{"compound": "hexagonal BAs", "space_group": "P-6m2, #187", "experimental value": "BAs (zinc blende, F-43m): highest zone-centre phonon = 698 cm⁻¹ (single crystal, 294 K, Raman spectroscopy)", "method": "GFN1-xTB (tight binding)", "remark": "without LO-TO splitting", "ω_max(Γ) [cm⁻¹]": 866}
{"compound": "rhombohedral AlGa2ScO6", "space_group": "R3, #146", "system": "under biaxial strain of -3% in the (0001) plane", "method": "GW (G₀W₀@PBE)", "theoretical minimum direct energy gap [eV]": 6.701}
{"compound": "hexagonal NbNaO2", "space_group": "P-6m2, #187", "method": "DFT (PBE)", "E_form [eV atom⁻¹]": -1.66}
{"compound": "hexagonal VTaC2", "space_group": "P-6m2, #187", "system": "ε = +2% along [0001], all other strain components zero", "method": "DFT-LDA", "electronic density of states near the Fermi level (within about 0.2 eV) [states/eV per atom]": 0.487, "elastic strain energy [meV per atom]": 5.895, "stress along the uniaxial loading direction (positive for tension) [GPa]": 9.451}
{"compound": "trigonal PbSbAsO6", "space_group": "P-31c, #163", "system": "under biaxial strain of -2.4% in the (0001) plane", "method": "DFT (PBEsol)", "remark": "doubtful", "elastic strain energy [meV per atom]": 15.46}
{"compound": "hcp Cd", "space_group": "P63/mmc", "experimental value": "volume = 21.59 Å³/atom (diffraction)", "method": "PET-MAD-S 1.6 (machine-learned potential)", "remark": "doubtful: it relaxed to a cell whose proportions differ from the given one's by over 8%", "cell volume per atom [Å^3/atom]": 22.3}
{"compound": "Sc3CoBC3", "space_group": "Cm", "method": "DFT (PBEsol)", "theoretical energy gap [eV]": 0.00}
{"compound": "SiGe", "space_group": "P-3m1", "system": "-2.4% biaxial strain in the (0001) plane", "experimental value": "Si0.5Ge0.5 (diamond-type random alloy, Fd-3m): highest zone-centre phonon = 490 cm⁻¹ (film, 300 K, Raman scattering)", "method": "PET-OMat-S (machine-learned potential)", "remark": "without LO-TO splitting", "ω_max(Γ) [cm⁻¹]": 493}